Benchmark for RbSm2Ag3Se5 (Cmcm)

Volume. Experiment gives 26.06 Å³/atom (diffraction). Calculations give 25.98 Å³/atom with r2SCAN+rVV10.